Relaxed structures from a DFT study of interstitial Co in HfSiO4 (I41/amd)

They can include metastable forms and reference structures, such as a clean host or a free molecule. Learned potentials proposed many of the starting structures, and made any amorphous part.

A periodic cell (CoHf16O64Si16, charge +2, net moment 1 μB), relaxed in DD-RSH-CAM with forces of up to 0.20 eV/Å left:
97
Lattice="6.5812 -6.5812 5.9708 6.5812 6.5812 5.9708 -6.5812 -6.5812 5.9708" pbc="T T T"
Co 1.654 0.182 1.51
O -1.202 -1.695 2.652
O 1.22 -1.526 2.65
Si 0 -1.62 3.735
Hf 3.358 1.67 3.761
O 3.315 -0.447 4.13
O 3.312 -2.859 4.163
O 0.042 -2.836 4.792
O -0.02 -0.41 4.804
Hf 0.03 -4.93 5.209
Si 3.294 -1.634 5.234
O -2.055 -4.86 5.573
O 4.475 -4.942 5.637
O 2.073 1.639 5.591
O 4.489 1.654 5.643
O 2.083 -4.942 5.654
O -4.522 -5.038 5.863
O 2.084 -1.636 6.298
O 4.496 -1.628 6.306
Si -3.148 -4.853 6.714
Si 3.283 -4.935 6.735
Hf 0.002 -1.651 6.726
Hf 6.574 -1.636 6.727
Si 3.263 1.646 6.699
Hf 6.447 4.822 6.67
O -0.021 -6.142 7.133
O -0.001 -3.731 7.132
O 6.464 -3.719 7.108
O 6.583 0.431 7.128
O 6.599 2.83 7.131
O 6.385 -6.148 7.166
O -3.084 -6.135 7.765
O 3.313 -6.139 7.809
O -3.174 -3.711 7.821
O 3.295 -3.731 7.811
O 3.266 0.447 7.782
O 3.262 2.848 7.781
Hf 3.273 -8.222 8.228
Si 0.01 -4.936 8.205
Si 6.44 -4.861 8.214
Hf 3.284 -1.645 8.213
Si 6.587 1.622 8.207
Hf -3.164 -8.34 8.273
O -1.164 -8.259 8.642
O 1.224 -8.215 8.631
O 5.363 -1.659 8.645
O 7.776 -1.666 8.623
O -1.211 -1.639 8.633
O 1.201 -1.634 8.639
O 7.848 -5.069 9.001
O -1.183 -4.94 9.303
O 1.207 -4.945 9.288
O 5.376 1.641 9.258
O 7.786 1.635 9.288
O 5.365 -4.865 9.373
Si 0.042 -8.234 9.717
Hf 3.26 -4.926 9.728
Si 6.577 -1.66 9.708
Si -0.008 -1.636 9.704
Hf 3.315 1.646 9.65
Hf 9.858 1.614 9.73
O 3.257 -9.448 10.131
O 3.294 -7.027 10.126
O 9.836 -2.86 10.127
O 3.316 -0.411 10.132
O 9.854 -0.448 10.13
O 3.226 -2.834 10.159
O 0.028 -9.439 10.781
O 0.012 -7.028 10.781
O -0.016 -2.857 10.78
O 6.618 -2.877 10.777
O 6.57 -0.454 10.785
O -0.031 -0.447 10.803
Hf -0.064 -11.494 11.172
Si 3.289 -8.233 11.202
Hf 0.006 -4.967 11.186
Si 9.825 -1.655 11.192
Si 3.284 -1.612 11.208
Hf 6.536 -4.94 11.28
O 2.075 -4.948 11.624
O 4.481 -4.938 11.653
O 2.09 -8.242 12.285
O 4.502 -8.228 12.267
O 4.484 -1.704 12.29
O 11.032 -1.681 12.266
O 8.644 -1.634 12.279
O 2.063 -1.484 12.297
Si 3.269 -4.958 12.705
Hf 6.596 -1.64 12.681
O 6.587 -6.135 13.13
O 6.594 -3.735 13.13
O 3.28 -6.147 13.786
O 3.258 -3.747 13.778
Hf 3.292 -8.215 14.184
Si 6.593 -4.936 14.211
O 5.371 -4.924 15.269
O 7.784 -4.942 15.312

A periodic cell (CoHf16O64Si16, charge +5, net moment 4 μB), relaxed in HSE06 with forces of up to 0.13 eV/Å left:
97
Lattice="6.5812 -6.5812 5.9708 6.5812 6.5812 5.9708 -6.5812 -6.5812 5.9708" pbc="T T T"
O 1.139 -1.423 2.607
O -1.241 -1.712 2.727
Si -0.015 -1.619 3.796
Hf 3.377 1.679 3.78
O 3.275 -0.429 4.132
O 3.248 -2.843 4.166
O 0.095 -2.878 4.782
O 0.003 -0.451 4.902
Hf 0.039 -4.925 5.243
Si 3.269 -1.62 5.253
O 4.505 -4.885 5.645
O -2.065 -4.843 5.574
O 2.048 1.639 5.573
O 2.086 -4.926 5.688
O 4.496 1.69 5.654
O -4.594 -5.021 5.959
O 6.492 -6.638 6.119
O 2.072 -1.628 6.348
O 4.5 -1.628 6.3
Si -3.138 -4.811 6.73
Hf 6.584 -1.577 6.71
Si 3.246 1.654 6.697
Si 3.308 -4.922 6.759
Hf 0.014 -1.652 6.783
Hf 6.361 4.558 6.9
O -0.008 -3.689 7.147
O 6.55 0.396 7.108
O -0.035 -6.09 7.159
O 6.468 -3.707 7.192
O 6.702 2.701 7.221
Co -5.05 -6.332 7.339
O -3.151 -6.153 7.732
O 3.297 -6.16 7.804
O 3.243 0.451 7.789
O 3.279 2.858 7.793
O -3.172 -3.69 7.857
O 3.34 -3.723 7.853
Si 0.015 -4.877 8.237
Hf 3.294 -1.637 8.227
Hf -3.186 -8.334 8.293
Hf 3.233 -8.214 8.257
Si 6.614 1.478 8.278
O 5.364 -1.586 8.613
O 7.815 -1.488 8.572
O -1.193 -8.197 8.68
O 1.2 -8.147 8.653
Si 6.529 -4.244 8.69
O -1.202 -1.598 8.71
O 1.221 -1.631 8.694
O 7.861 -5.21 8.824
O 5.373 -5.126 9.335
O -1.189 -4.896 9.327
O 1.213 -4.881 9.317
O 5.392 1.561 9.307
O 7.799 1.483 9.364
Si 6.613 -1.62 9.624
Hf 3.334 1.655 9.626
Si 0.021 -8.121 9.735
Hf 3.275 -4.94 9.736
Si 0.016 -1.664 9.739
Hf 9.855 1.623 9.756
O 3.249 -9.461 10.148
O 3.296 -7.022 10.142
O 6.736 -3.238 10.052
O 9.786 -2.854 10.127
O 3.269 -2.835 10.182
O 3.296 -0.384 10.168
O 9.908 -0.43 10.185
O 0.205 -0.202 10.691
O 0.037 -9.308 10.822
O -0.001 -6.938 10.797
O -0.031 -2.77 10.897
O 6.56 -0.641 10.88
Hf -0.093 -11.25 11.115
Si 3.306 -8.235 11.221
Hf 0.023 -4.954 11.205
Si 9.805 -1.665 11.226
Si 3.308 -1.606 11.231
Hf 6.496 -5.07 11.365
O 2.069 -4.956 11.631
O 4.487 -4.901 11.675
O 2.096 -8.246 12.296
O 4.533 -8.225 12.294
O 4.512 -1.726 12.321
O 8.592 -1.679 12.296
O 11.014 -1.742 12.323
O 2.06 -1.465 12.354
Si 3.255 -4.936 12.728
Hf 6.578 -1.54 12.809
O 6.592 -3.671 13.034
O 6.589 -6.107 13.205
O 3.327 -6.127 13.816
O 3.182 -3.72 13.802
Hf 3.31 -8.178 14.199
Si 6.604 -4.823 14.202
O 5.369 -4.763 15.257
O 7.794 -4.769 15.305

A periodic cell (CoHf16O64Si16, charge +4, net moment 5 μB), relaxed in HSE06 with forces of up to 0.20 eV/Å left:
97
Lattice="6.5812 -6.5812 5.9708 6.5812 6.5812 5.9708 -6.5812 -6.5812 5.9708" pbc="T T T"
Co 1.627 0.168 1.542
O -1.212 -1.722 2.634
O 1.236 -1.423 2.634
Si -0.021 -1.615 3.725
Hf 3.385 1.66 3.764
O 3.333 -0.451 4.111
O 3.312 -2.873 4.153
O 0.093 -2.843 4.763
O -0.062 -0.417 4.822
Hf 0.022 -4.943 5.188
Si 3.32 -1.639 5.219
O -2.097 -4.862 5.517
O 4.462 -4.955 5.624
O 2.063 -4.947 5.65
O 2.065 1.613 5.55
O 4.496 1.651 5.622
O -4.603 -5.156 6.038
O 2.11 -1.639 6.296
O 4.514 -1.642 6.301
Hf 6.405 4.786 6.616
Si -3.126 -4.855 6.712
Si 3.268 -4.945 6.733
Hf 0.12 -1.66 6.723
Hf 6.554 -1.635 6.727
Si 3.254 1.629 6.667
O -0.043 -6.145 7.111
O -0.026 -3.722 7.106
O 6.429 -3.714 7.096
O 6.588 0.419 7.11
O 6.632 2.836 7.112
O 6.342 -6.174 7.169
O 3.253 2.838 7.748
O 3.316 -6.155 7.811
O -3.07 -6.148 7.769
O -3.121 -3.661 7.766
O 3.292 -3.732 7.81
O 3.267 0.423 7.754
Hf 3.265 -8.232 8.183
Si 0.005 -4.936 8.187
Si 6.393 -4.85 8.204
Hf 3.294 -1.661 8.221
Si 6.607 1.617 8.187
Hf -3.115 -8.39 8.269
O -1.153 -8.273 8.635
O 1.24 -8.207 8.62
O 5.343 -1.663 8.642
O 7.76 -1.681 8.629
O -1.233 -1.639 8.573
O 1.204 -1.646 8.622
O 7.857 -5.106 8.934
O 5.382 1.65 9.231
O -1.19 -4.946 9.293
O 1.213 -4.944 9.267
O 7.8 1.609 9.281
O 5.357 -4.868 9.393
Hf 3.341 1.611 9.575
Si 0.059 -8.243 9.714
Hf 3.25 -4.91 9.728
Si 6.554 -1.667 9.715
Si -0.036 -1.641 9.67
Hf 9.849 1.609 9.725
O 3.187 -9.508 10.11
O 3.292 -7.03 10.134
O 9.806 -2.873 10.11
O 9.833 -0.454 10.122
O 3.297 -0.406 10.128
O 3.208 -2.842 10.162
O -0.048 -2.873 10.745
O 0.051 -9.456 10.781
O 0.025 -7.035 10.782
O 6.61 -2.893 10.782
O -0.062 -0.456 10.789
O 6.547 -0.451 10.784
Si 3.164 -8.274 11.125
Hf -0.102 -11.501 11.159
Hf 0.015 -4.979 11.168
Si 9.793 -1.665 11.185
Si 3.269 -1.611 11.207
Hf 6.519 -4.928 11.302
O 2.064 -4.96 11.606
O 4.48 -4.942 11.655
O 4.532 -8.245 12.122
O 2.092 -8.279 12.309
O 4.473 -1.716 12.293
O 11.009 -1.696 12.252
O 8.621 -1.638 12.281
O 2.03 -1.477 12.31
Si 3.256 -4.974 12.698
Hf 6.583 -1.639 12.677
O 6.596 -6.155 13.131
O 6.608 -3.739 13.136
O 3.292 -6.19 13.759
O 3.231 -3.766 13.782
Hf 3.236 -8.203 14.244
Si 6.605 -4.949 14.221
O 7.794 -4.967 15.339
O 5.36 -4.927 15.263

A periodic cell (CoHf16O64Si16, charge +4, net moment 1 μB), relaxed in HSE06 with forces of up to 0.14 eV/Å left:
97
Lattice="6.5812 -6.5812 5.9708 6.5812 6.5812 5.9708 -6.5812 -6.5812 5.9708" pbc="T T T"
Co 1.638 0.148 1.499
O -1.206 -1.72 2.637
O 1.254 -1.381 2.634
Si -0.006 -1.596 3.72
Hf 3.378 1.647 3.754
O 3.348 -0.451 4.129
O 3.309 -2.876 4.16
O 0.117 -2.835 4.751
O -0.065 -0.409 4.831
Hf 0.021 -4.938 5.186
Si 3.324 -1.644 5.227
O -2.116 -4.875 5.519
O 2.054 1.615 5.535
O 4.466 -4.969 5.637
O 4.495 1.655 5.615
O 2.063 -4.948 5.655
O -4.635 -5.166 6.092
O 4.516 -1.651 6.31
O 2.111 -1.64 6.299
Hf 6.409 4.8 6.623
Si -3.148 -4.869 6.717
Si 3.267 -4.944 6.74
Hf 0.118 -1.66 6.721
Hf 6.552 -1.645 6.729
Si 3.248 1.632 6.652
O -0.045 -6.143 7.107
O -0.021 -3.723 7.098
O 6.41 -3.733 7.097
O 6.587 0.415 7.113
O 6.644 2.84 7.116
O 6.396 -6.213 7.164
O 3.263 0.426 7.74
O 3.247 2.843 7.734
O -3.119 -6.182 7.764
O 3.321 -6.152 7.82
O -3.1 -3.675 7.771
O 3.292 -3.731 7.822
Hf 3.266 -8.229 8.18
Si 0.01 -4.936 8.184
Si 6.422 -4.882 8.192
Hf 3.291 -1.656 8.216
Si 6.613 1.617 8.187
Hf -3.138 -8.361 8.287
O -1.159 -8.27 8.638
O 1.236 -8.201 8.623
O 5.34 -1.668 8.649
O 7.758 -1.689 8.629
O -1.236 -1.647 8.569
O 1.202 -1.649 8.621
O 7.913 -5.153 8.832
O 5.386 1.654 9.232
O -1.193 -4.959 9.281
O 1.215 -4.944 9.268
O 7.802 1.602 9.285
O 5.389 -4.884 9.39
Hf 3.349 1.62 9.55
Si 0.053 -8.245 9.717
Hf 3.257 -4.904 9.728
Si 6.553 -1.671 9.719
Si -0.041 -1.645 9.668
Hf 9.85 1.611 9.73
O 3.181 -9.505 10.106
O 3.297 -7.028 10.137
O 9.802 -2.877 10.108
O 9.832 -0.456 10.118
O 3.297 -0.392 10.113
O 3.191 -2.827 10.179
O -0.042 -2.874 10.747
O 0.052 -9.459 10.784
O 0.024 -7.038 10.788
O 6.61 -2.899 10.786
O -0.075 -0.456 10.777
O 6.542 -0.453 10.786
Si 3.169 -8.276 11.127
Hf -0.098 -11.509 11.166
Hf 0.008 -4.981 11.17
Si 9.791 -1.668 11.184
Si 3.267 -1.58 11.207
Hf 6.507 -4.926 11.331
O 2.062 -4.962 11.601
O 4.472 -4.933 11.655
O 4.542 -8.247 12.112
O 2.097 -8.285 12.312
O 4.461 -1.703 12.297
O 11.008 -1.693 12.252
O 8.619 -1.634 12.282
O 2.013 -1.383 12.306
Si 3.247 -4.967 12.702
Hf 6.578 -1.635 12.685
O 6.595 -6.154 13.144
O 6.607 -3.736 13.149
O 3.291 -6.184 13.762
O 3.216 -3.752 13.779
Hf 3.239 -8.208 14.244
Si 6.607 -4.947 14.234
O 7.8 -4.964 15.349
O 5.357 -4.925 15.267

A periodic cell (CoHf16O64Si16, charge +3, net moment 4 μB), relaxed in HSE06 with forces of up to 0.14 eV/Å left:
97
Lattice="6.5812 -6.5812 5.9708 6.5812 6.5812 5.9708 -6.5812 -6.5812 5.9708" pbc="T T T"
Co 1.636 0.171 1.49
O -1.202 -1.717 2.63
O 1.244 -1.453 2.623
Si -0.005 -1.608 3.721
Hf 3.381 1.666 3.763
O 3.324 -0.45 4.118
O 3.304 -2.874 4.157
O 0.068 -2.843 4.758
O -0.028 -0.398 4.794
Hf 0.022 -4.936 5.192
Si 3.29 -1.64 5.231
O -2.088 -4.867 5.53
O 2.061 -4.952 5.648
O 4.461 -4.954 5.622
O 2.063 1.626 5.551
O 4.496 1.658 5.629
O -4.589 -5.145 6.013
O 2.073 -1.641 6.294
O 4.5 -1.642 6.301
Hf 6.397 4.785 6.633
Si -3.12 -4.863 6.722
Si 3.266 -4.943 6.729
Hf -0.003 -1.657 6.713
Hf 6.572 -1.637 6.722
Si 3.251 1.638 6.67
O -0.044 -6.153 7.114
O -0.019 -3.734 7.109
O 6.434 -3.722 7.092
O 6.584 0.418 7.11
O 6.627 2.83 7.116
O 6.336 -6.18 7.162
O -3.063 -6.18 7.756
O 3.317 -6.153 7.804
O -3.161 -3.722 7.825
O 3.291 -3.734 7.808
O 3.26 0.434 7.757
O 3.249 2.846 7.755
Hf 3.265 -8.224 8.219
Si 0.007 -4.942 8.188
Si 6.392 -4.862 8.196
Hf 3.276 -1.658 8.204
Si 6.601 1.613 8.19
Hf -3.123 -8.378 8.284
O -1.156 -8.276 8.636
O 1.231 -8.214 8.614
O 5.345 -1.665 8.638
O 7.772 -1.686 8.611
O -1.227 -1.643 8.616
O 1.2 -1.641 8.623
O 7.861 -5.144 8.906
O 5.377 1.644 9.234
O -1.188 -4.953 9.295
O 1.212 -4.952 9.27
O 7.792 1.619 9.283
O 5.361 -4.867 9.388
Hf 3.339 1.639 9.586
Si 0.057 -8.243 9.714
Hf 3.251 -4.936 9.725
Si 6.567 -1.67 9.7
Si -0.017 -1.64 9.686
Hf 9.842 1.599 9.719
O 3.236 -9.48 10.119
O 3.3 -7.034 10.114
O 9.815 -2.876 10.111
O 9.843 -0.452 10.111
O 3.3 -0.398 10.124
O 3.205 -2.843 10.16
O 0.04 -9.457 10.778
O 0.011 -7.033 10.777
O -0.031 -2.874 10.76
O 6.618 -2.899 10.769
O -0.05 -0.45 10.799
O 6.555 -0.453 10.774
Hf -0.108 -11.497 11.155
Si 3.287 -8.251 11.188
Hf 0.012 -4.981 11.17
Si 9.797 -1.662 11.175
Si 3.278 -1.609 11.197
Hf 6.516 -4.941 11.302
O 2.062 -4.963 11.605
O 4.478 -4.938 11.655
O 2.082 -8.267 12.278
O 4.509 -8.247 12.251
O 4.476 -1.717 12.287
O 11.011 -1.695 12.252
O 8.623 -1.633 12.274
O 2.029 -1.454 12.295
Si 3.254 -4.969 12.699
Hf 6.59 -1.642 12.668
O 6.595 -6.147 13.131
O 6.605 -3.735 13.133
O 3.271 -6.163 13.779
O 3.228 -3.752 13.773
Hf 3.282 -8.218 14.167
Si 6.604 -4.943 14.218
O 7.791 -4.954 15.338
O 5.358 -4.923 15.26

A periodic cell (CoHf16O64Si16, charge +3), relaxed in HSE06:
97
Lattice="6.5812 -6.5812 5.9708 6.5812 6.5812 5.9708 -6.5812 -6.5812 5.9708" pbc="T T T"
Co 1.636 0.138 1.488
O -1.194 -1.707 2.629
O 1.258 -1.389 2.621
Si 0.001 -1.582 3.72
Hf 3.371 1.654 3.752
O 3.336 -0.453 4.131
O 3.299 -2.877 4.161
O 0.086 -2.831 4.743
O -0.027 -0.384 4.804
Hf 0.016 -4.931 5.19
Si 3.294 -1.645 5.237
O -2.115 -4.878 5.533
O 2.054 1.629 5.54
O 4.465 -4.966 5.634
O 4.497 1.659 5.622
O 2.06 -4.952 5.651
O -4.634 -5.172 6.084
O 4.502 -1.65 6.309
O 2.075 -1.643 6.298
Hf 6.406 4.799 6.628
Si -3.151 -4.884 6.727
Si 3.265 -4.941 6.734
Hf -0.001 -1.653 6.713
Hf 6.571 -1.645 6.723
Si 3.248 1.641 6.656
O -0.047 -6.149 7.107
O -0.015 -3.733 7.099
O 6.411 -3.737 7.093
O 6.583 0.417 7.112
O 6.637 2.837 7.119
O 6.392 -6.211 7.161
O 3.259 0.438 7.744
O 3.249 2.85 7.742
O -3.119 -6.211 7.756
O 3.32 -6.149 7.811
O -3.138 -3.737 7.825
O 3.289 -3.733 7.819
Hf 3.267 -8.22 8.217
Si 0.008 -4.941 8.183
Si 6.424 -4.884 8.191
Hf 3.273 -1.653 8.205
Si 6.608 1.615 8.189
Hf -3.133 -8.363 8.29
O -1.157 -8.273 8.638
O 1.231 -8.21 8.614
O -1.229 -1.651 8.61
O 5.342 -1.668 8.642
O 7.77 -1.692 8.611
O 1.198 -1.643 8.619
O 7.907 -5.171 8.834
O 5.382 1.649 9.234
O -1.192 -4.966 9.284
O 1.213 -4.952 9.267
O 7.795 1.615 9.288
O 5.388 -4.877 9.385
Hf 3.348 1.646 9.564
Si 0.057 -8.246 9.716
Hf 3.257 -4.932 9.729
Si 6.566 -1.672 9.702
Si -0.021 -1.645 9.681
Hf 9.846 1.597 9.718
O 3.235 -9.481 10.115
O 3.304 -7.033 10.114
O 9.812 -2.88 10.108
O 9.842 -0.455 10.107
O 3.3 -0.384 10.113
O 3.187 -2.831 10.174
O 0.042 -9.461 10.781
O 0.012 -7.036 10.782
O -0.026 -2.877 10.757
O 6.619 -2.899 10.774
O -0.063 -0.453 10.787
O 6.551 -0.452 10.775
Hf -0.098 -11.508 11.165
Si 3.288 -8.253 11.186
Hf 0.009 -4.985 11.169
Si 9.797 -1.665 11.172
Si 3.272 -1.582 11.197
Hf 6.506 -4.936 11.325
O 2.059 -4.966 11.601
O 4.472 -4.932 11.655
O 4.513 -8.25 12.246
O 2.084 -8.273 12.278
O 4.467 -1.707 12.288
O 11.011 -1.691 12.251
O 8.624 -1.628 12.275
O 2.015 -1.388 12.297
Si 3.246 -4.966 12.7
Hf 6.587 -1.639 12.673
O 6.596 -6.144 13.145
O 6.606 -3.731 13.147
O 3.271 -6.164 13.777
O 3.217 -3.744 13.769
Hf 3.284 -8.227 14.164
Si 6.606 -4.94 14.232
O 7.8 -4.952 15.348
O 5.357 -4.922 15.267

A periodic cell (CoHf16O64Si16, charge -3), relaxed in HSE06 with forces of up to 0.10 eV/Å left:
97
Lattice="6.5812 -6.5812 5.9708 6.5812 6.5812 5.9708 -6.5812 -6.5812 5.9708" pbc="T T T"
Co 1.441 -0.116 2.353
O 1.236 -2.045 2.472
O -1.206 -1.638 2.645
Si 0.125 -1.317 3.639
Hf 2.999 1.497 3.637
O 3.295 -2.896 4.16
O 3.613 -0.48 4.191
O 0.101 -2.687 4.747
O -0.247 -0.361 4.981
Hf -0.005 -4.795 5.162
Si 3.36 -1.673 5.223
O -4.494 -4.999 5.586
O -2.084 -4.883 5.602
O 2.051 -4.947 5.62
O 4.453 -4.925 5.605
O 2.043 1.498 5.671
O 4.497 1.611 5.661
O 4.53 -1.763 6.344
O 2.122 -1.593 6.272
Si -3.304 -4.969 6.676
Si 3.266 -4.96 6.697
Hf -0.008 -1.603 6.652
Si 3.286 1.596 6.698
Hf 6.568 4.913 6.673
Hf 6.598 -1.72 6.75
O 6.375 -6.182 6.954
O 6.495 2.789 7.036
O -0.026 -6.114 7.108
O 6.642 -3.787 7.147
O -0.01 -3.704 7.086
O 6.566 0.377 7.151
O -3.188 -6.251 7.662
O 3.271 -6.176 7.766
O -3.355 -3.782 7.766
O 3.262 -3.753 7.772
O 3.321 0.407 7.809
O 3.248 2.825 7.766
Hf -3.263 -8.299 8.22
Hf 3.349 -8.256 8.191
Si -0.038 -4.911 8.193
Hf 3.303 -1.674 8.195
Si 6.562 1.639 8.161
Si 6.802 -4.988 8.345
O -1.147 -8.28 8.612
O 1.257 -8.216 8.636
O -1.217 -1.678 8.585
O 1.235 -1.681 8.595
O 5.376 -1.657 8.628
O 7.787 -1.609 8.66
O 1.202 -4.934 9.244
O 7.785 1.673 9.235
O -1.25 -4.932 9.255
O 5.375 -4.949 9.276
O 5.364 1.705 9.258
O 7.643 -4.173 9.593
Si 0.003 -1.674 9.647
Si 0.042 -8.249 9.709
Hf 3.328 -4.959 9.678
Si 6.561 -1.59 9.734
Hf 3.281 1.627 9.677
Hf 9.86 1.617 9.68
O 3.282 -9.457 10.097
O 3.3 -7.034 10.128
O 3.327 -2.879 10.075
O 9.885 -2.877 10.081
O 3.347 -0.454 10.104
O 9.88 -0.449 10.117
O -0.023 -2.881 10.719
O -0.003 -0.44 10.671
O 6.583 -0.317 10.739
O 0.018 -9.46 10.787
O 0.022 -7.045 10.785
O 6.36 -2.687 10.911
Hf -0.076 -4.961 11.142
Hf -0.029 -11.559 11.233
Si 3.291 -8.259 11.188
Hf 6.537 -4.843 11.224
Si 3.307 -1.679 11.169
Si 9.852 -1.692 11.166
O 2.04 -4.973 11.593
O 4.456 -4.921 11.606
O 2.044 -1.715 12.139
O 8.633 -1.665 12.235
O 2.074 -8.268 12.263
O 4.47 -8.321 12.287
O 4.474 -1.671 12.293
O 11.051 -1.708 12.252
Si 3.244 -4.987 12.67
Hf 6.563 -1.587 12.704
O 6.59 -3.712 13.119
O 6.559 -6.149 13.185
O 3.272 -6.208 13.741
O 3.305 -3.8 13.762
Hf 3.287 -8.295 14.19
Si 6.575 -4.919 14.205
O 5.353 -4.91 15.265
O 7.801 -4.918 15.253

A periodic cell (CoHf16O64Si16, charge +3), relaxed in DD-RSH-CAM with forces of up to 0.16 eV/Å left:
97
Lattice="6.5812 -6.5812 5.9708 6.5812 6.5812 5.9708 -6.5812 -6.5812 5.9708" pbc="T T T"
Co 1.636 0.147 1.488
O -1.18 -1.7 2.626
O 1.258 -1.37 2.62
Si 0.01 -1.577 3.714
Hf 3.373 1.653 3.756
O 3.342 -0.464 4.137
O 3.305 -2.872 4.165
O 0.085 -2.818 4.738
O -0.024 -0.391 4.802
Hf 0.015 -4.928 5.189
Si 3.296 -1.647 5.24
O -2.126 -4.882 5.541
O 2.065 1.631 5.547
O 4.456 -4.969 5.633
O 4.489 1.659 5.622
O 2.068 -4.953 5.651
O -4.628 -5.167 6.103
O 4.495 -1.653 6.31
O 2.084 -1.645 6.299
Hf 6.395 4.791 6.621
Si -3.152 -4.886 6.735
Si 3.266 -4.942 6.733
Hf -0.001 -1.652 6.71
Hf 6.57 -1.647 6.724
Si 3.251 1.64 6.659
O -0.045 -6.143 7.109
O -0.016 -3.742 7.102
O 6.406 -3.745 7.089
O 6.582 0.424 7.115
O 6.631 2.829 7.12
O 6.417 -6.204 7.153
O 3.264 0.446 7.746
O 3.254 2.842 7.742
O -3.145 -6.205 7.765
O 3.318 -6.143 7.808
O -3.133 -3.745 7.829
O 3.289 -3.742 7.816
Hf 3.265 -8.221 8.223
Si 0.008 -4.942 8.184
Si 6.425 -4.886 8.183
Hf 3.273 -1.653 8.208
Si 6.604 1.615 8.189
Hf -3.121 -8.372 8.297
O -1.148 -8.274 8.64
O 1.226 -8.212 8.617
O -1.222 -1.654 8.609
O 5.349 -1.669 8.644
O 7.761 -1.693 8.612
O 1.189 -1.645 8.619
O 7.901 -5.167 8.816
O 5.388 1.651 9.234
O -1.183 -4.968 9.285
O 1.205 -4.952 9.265
O 7.786 1.615 9.284
O 5.399 -4.881 9.377
Hf 3.35 1.645 9.563
Si 0.059 -8.248 9.716
Hf 3.257 -4.929 9.73
Si 6.564 -1.671 9.702
Si -0.023 -1.648 9.678
Hf 9.843 1.591 9.717
O 3.243 -9.47 10.114
O 3.3 -7.039 10.116
O 9.815 -2.874 10.111
O 9.839 -0.465 10.109
O 3.298 -0.39 10.115
O 3.188 -2.819 10.179
O 0.039 -9.456 10.778
O 0.015 -7.046 10.779
O -0.032 -2.872 10.754
O 6.612 -2.888 10.775
O -0.069 -0.464 10.781
O 6.555 -0.459 10.773
Hf -0.099 -11.509 11.16
Si 3.29 -8.252 11.186
Hf 0.012 -4.991 11.169
Si 9.795 -1.667 11.172
Si 3.262 -1.577 11.203
Hf 6.504 -4.937 11.327
O 2.068 -4.967 11.605
O 4.467 -4.93 11.654
O 4.506 -8.25 12.244
O 11.001 -1.692 12.249
O 2.093 -8.274 12.276
O 4.453 -1.7 12.29
O 8.629 -1.63 12.272
O 2.016 -1.369 12.298
Si 3.25 -4.966 12.7
Hf 6.588 -1.639 12.67
O 6.591 -6.136 13.143
O 6.601 -3.739 13.146
O 3.272 -6.158 13.774
O 3.223 -3.752 13.769
Hf 3.285 -8.228 14.161
Si 6.603 -4.941 14.229
O 7.79 -4.951 15.34
O 5.365 -4.922 15.266

A periodic cell (CoHf16O64Si16, charge -1), relaxed in DD-RSH-CAM with forces of up to 0.12 eV/Å left:
97
Lattice="6.5812 -6.5812 5.9708 6.5812 6.5812 5.9708 -6.5812 -6.5812 5.9708" pbc="T T T"
Co 1.638 0.157 1.49
O -1.199 -1.661 2.629
O 1.209 -1.691 2.646
Si -0.008 -1.654 3.718
Hf 3.289 1.635 3.754
O 3.297 -2.877 4.16
O 3.272 -0.47 4.19
O -0.031 -2.858 4.799
O 0.034 -0.449 4.786
Si 3.284 -1.676 5.247
Hf -0.101 -4.944 5.256
O -4.527 -4.562 5.392
O 4.452 -4.937 5.602
O 4.502 1.621 5.646
O -2.219 -5 5.672
O 2.04 -4.945 5.652
O 2.089 1.593 5.705
O 2.078 -1.689 6.312
O 4.491 -1.667 6.312
Si -3.567 -4.949 6.707
Si 3.271 -4.944 6.699
Hf -0.012 -1.654 6.699
Hf 6.574 -1.697 6.724
Si 3.308 1.615 6.736
Hf 6.508 4.869 6.656
O 6.406 -6.205 7.021
O -0.021 -6.153 7.148
O -0.036 -3.746 7.131
O 6.568 -3.745 7.115
O 6.575 0.405 7.146
O 6.545 2.809 7.127
O 3.293 -6.153 7.771
O -3.294 -3.744 7.802
O 3.309 -3.746 7.786
O 3.321 0.409 7.802
O 3.307 2.841 7.787
O -3.13 -6.205 7.898
Hf 3.294 -8.23 8.199
Si 0.002 -4.943 8.219
Si 6.841 -4.948 8.211
Hf 3.285 -1.655 8.222
Si 6.566 1.613 8.217
Hf -3.236 -8.294 8.26
O -1.185 -8.253 8.633
O 1.217 -8.243 8.633
O -1.219 -1.667 8.605
O 1.196 -1.689 8.606
O 7.774 -1.668 8.644
O 5.363 -1.646 8.634
O 5.492 -5.001 9.246
O -1.179 -4.937 9.316
O 1.233 -4.945 9.266
O 5.368 1.635 9.305
O 7.775 1.642 9.279
O 7.799 -4.557 9.526
Si 0.016 -8.242 9.706
Hf 3.374 -4.943 9.662
Si -0.011 -1.676 9.671
Si 6.56 -1.639 9.712
Hf 9.841 1.61 9.703
Hf 3.267 1.673 9.706
O 3.368 -9.374 10.053
O 3.288 -7 10.114
O 3.304 -2.859 10.119
O 9.905 -2.861 10.123
O 9.843 -0.457 10.114
O 3.24 -0.449 10.133
O 0.001 -0.47 10.727
O -0.05 -9.442 10.766
O 0.011 -7.038 10.776
O -0.024 -2.876 10.757
O 6.484 -2.792 10.836
O 6.566 -0.417 10.773
Hf -0.018 -11.529 11.163
Si 3.294 -8.22 11.176
Hf 0.013 -4.969 11.186
Hf 6.586 -4.906 11.182
Si 3.281 -1.655 11.2
Si 9.839 -1.661 11.184
O 2.079 -4.941 11.61
O 4.486 -4.947 11.583
O 2.081 -8.249 12.245
O 4.491 -8.227 12.255
O 2.063 -1.69 12.271
O 4.472 -1.66 12.29
O 8.636 -1.662 12.255
O 11.04 -1.671 12.255
Si 3.288 -4.968 12.671
Hf 6.56 -1.649 12.685
O 6.533 -6.172 13.087
O 6.547 -3.74 13.102
O 3.279 -6.176 13.742
O 3.309 -3.773 13.762
Hf 3.281 -8.278 14.168
Si 6.546 -4.966 14.152
O 5.352 -4.958 15.242
O 7.765 -4.987 15.183
